HSE06+D3 run on rhombohedral As₂SSe₂ (space group No. 166), isolated sheet, 1-layer slab finished: calculated smallest direct gap = 1.512 eV
PBEsol run on (100)-oriented orthorhombic BiAlO₃ surface (space group No. 62), 5.4-Å-thick slab finished: electron affinity = 2.29 eV
PBEsol+D3(BJ) run on orthorhombic ordered Mg₀.₂₅Cd₀.₇₅Te₀.₅Se₀.₅ (space group No. 35) finished: hole mass (harmonic mean over directions) = 0.236 m_e, shear modulus (Hill average) = 13.73 GPa, Young's modulus (Hill average) = 37.70 GPa, highest zone-centre vibration of the computed cell = 299.8 cm⁻¹, Poisson's ratio (Hill average) = 0.373, longitudinal speed of sound in a polycrystal = 3.573 km/s
optB88-vdW run on monoclinic ordered GaP₀.₂₅As₀.₃₇₅Sb₀.₃₇₅ (space group No. 6), germanium incorporated on the gallium sublattice (GeGa) (site 1 of 8), 1-in-16 replacement (remark: doubtful: it includes the strain energy of another functional's geometry) finished: substitution energy = 1.03 eV
HSE06 run on orthorhombic Ca₃SnF₂ (space group No. 63), neutral tin vacancy (VSn), periodic cell with 24 atoms (remark: doubtful: the moment doesn't fit the electron count, so bands are partly filled on this k-mesh) finished: calculated widest gap near the Fermi level = 0.392 eV, calculated gap between filled and empty levels = 0.000 eV, net spin moment of the cell = 1 μB, largest spin moment on one atom = 0.033 μB
RPA@r2SCAN run on monoclinic ScGaSi₂O₇ (space group No. 5) (remark: doubtful: the cell and its end members may not have kept one structure) finished: energy of mixing from Sc2Si2O7 and Ga2Si2O7 in the C2/m structure = 8.491 meV/atom
SevenNet-l3i5 (machine-learned potential) run on monoclinic FeCo₆Ga₃ (space group No. 11) (remark: without LO-TO splitting) finished: highest zone-center phonon frequency = 280 cm-1
r2SCAN+D3(BJ) run on triclinic ordered InAs₀.₅Sb₀.₅ (space group No. 1), neutral antimony vacancy (VSb) (site 1 of 2), periodic cell with 32 atoms finished: net spin moment of the cell = 0.951 μB, largest spin moment on one atom = 0.156 μB
rev-vdW-DF2 run on L12 Fe₃Ge finished: density of states within about 0.4 eV of the Fermi level = 0.933 states/eV per atom, spin polarisation near the Fermi level = -53.37 %, largest spin moment on one atom = 2.107 μB; vs experiment: ordered moment 2.2 μB (for Fe, magnetization and Mossbauer spectroscopy)
r2SCAN+rVV10 run on cubic TaMn (space group No. 221) finished: density of states within about 0.2 eV of the Fermi level = 0.218 states/eV per atom, mean Fermi velocity = 7.243 10⁵ m/s
HSE06 run on (101̄0)-oriented trigonal LiRhS₂ surface (space group No. 164), 6.2-Å-thick slab finished: calculated smallest direct gap = 1.247 eV
r2SCAN run on triclinic NiV₂Se₄ (space group No. 2) finished: volume = 17.2 Å³/atom; vs experiment: NiV2Se4 (C2/m): volume 17.41 Å³/atom (diffraction)
MACE-MPA-0+D3(BJ) (machine-learned potential) run on ZrSe2 (space group P63/mmc), neutral Zr vacancy (site 2 of 2), 36-atom cell, Se-rich (remark: doubtful) finished: formation energy = 1.14 eV
HISS run on monoclinic Mg₅HfAu₆ (space group No. 12) finished: density of states within about 0.4 eV of the Fermi level = 0.292 states/eV per atom
MACE-MPA-0 (machine-learned potential) run on Ta2WMoC4 (space group P3m1) finished: elastic constant C44 = 89.35 GPa, Poisson's ratio (Hill average) = 0.337, longitudinal speed of sound in a polycrystal = 6.463 km/s, transverse speed of sound in a polycrystal = 3.203 km/s, elastic Debye temperature = 482.7 K
WC run on (101)-oriented tetragonal Zr₄PtSi surface (space group No. 124), 6.2-Å-thick slab finished: calculated band gap = 0.00 eV
r2SCAN run on (110)-oriented cubic TaCo₂In surface (space group No. 225), 4.3-Å-thick slab finished: net magnetic moment = 0.50 μB/atom
MACE-MPA-0 (machine-learned potential) run on tetragonal Hf₂Ir (space group No. 139) finished: volume = 18.9 Å³/atom
HSE06 run on tetragonal Ru₂CoAl₃ (space group No. 139) finished: elastic constant C33 = 393.9 GPa, elastic constant C44 = 134.1 GPa, Poisson's ratio (Hill average) = 0.240
r2SCAN run on LuPO4 (space group I41/a), Mg substituting for Lu, 1 in 4 finished: lattice constant a = 4.735 Å, lattice constant c = 11.00 Å, mean distance from the doped site to its 8 nearest neighbours = 2.314 Å, change in volume per atom = -1.187 %
r2SCAN+SOC run on ZrNbW2N4 (space group P-6m2), (11-20) surface, 4.4 Å film finished: work function = 3.85 eV
HSE12 run on (100)-oriented tetragonal LaNiAs₂ surface (space group No. 129), 5.9-Å-thick slab (remark: doubtful: it includes the strain energy of another functional's geometry) finished: surface energy = 1.04 J/m2
WC run on (110)-oriented orthorhombic K₃NbSe₂Te₂ surface (space group No. 42), 20.2-Å-thick slab finished: ionization energy = 4.96 eV
PBEsol+DMFT run on monoclinic SrCuMnTe₃ (space group No. 11), neutral tellurium vacancy (VTe) (next to 3 Cu and 1 Mn), periodic cell with 24 atoms finished: largest lasting moment of a d shell in the paramagnet = 4.045 μB, largest instantaneous moment of a d shell = 4.134 μB
r2SCAN run on beta-PbO₂, platinum incorporated on the lead sublattice (PtPb), 1-in-8 replacement (remark: doubtful: the cell may not be fully relaxed) finished: lattice constant a = 4.927 Å, lattice constant c = 3.383 Å, mean distance from the doped site to its 6 nearest neighbours = 2.021 Å, change in volume per atom = -2.932 %
PBEsol run on Pd2Te (space group I4/mmm), (001) surface, 8.2 Å film finished: work function = 4.41 eV
PBEsol run on monoclinic CaY₂Se₄ (space group No. 10), arsenic incorporated on the selenium sublattice (AsSe) (4-fold site), 1-in-16 replacement finished: net spin moment of the cell = 1 μB, largest spin moment on one atom = 0.413 μB
r2SCAN run on Sc4Ta3NbO16 (space group C2) finished: median energy of the optical transitions = 7.813 eV, energy of mixing from ScTaO4 and ScNbO4 in the Pnc2 structure = 0.485 meV/atom
CHGNet 0.3.0 (machine-learned potential) run on monoclinic Pb₄O₇Br (space group No. 12), distant dopant pair finished: interaction energy of the pair (negative for attraction) = -0.490 eV
PBEsol run on (110)-oriented tetragonal ordered Hf₀.₇₅Zr₀.₂₅Fe surface (space group No. 123), 4.4-Å-thick slab (remark: doubtful) finished: density of states within about 0.2 eV of the Fermi level = 1.440 states/eV per atom
HSE06 run on orthorhombic Sr₂MgRh₄As₃ (space group No. 21), ruthenium incorporated on the rhodium sublattice (RuRh) (site 2 of 3), 1-in-12 replacement finished: density of states within about 0.4 eV of the Fermi level = 0.410 states/eV per atom
r2SCAN run on tetragonal RhPt₃Zn₄ (space group No. 123), gallium incorporated on the zinc sublattice (GaZn), 1-in-16 replacement (remark: doubtful: the cells may differ in a second way, such as a distortion that only some of them made, so their differences needn't come from the stated change) finished: density of states within about 0.4 eV of the Fermi level = 0.255 states/eV per atom